Within RPBE, PbSe (F-43m) is found to have a volume of 42.7 Å3/atom. In the lab, PbSe (Fm-3m) shows a volume of 28.71 Å³/atom (diffraction).
Within PBE, orthorhombic BiKO6Ti2 (Pmm2) (at the lattice parameters of KBiHf2O6) is found to have an effective mass of electrons of 1.96 m_e.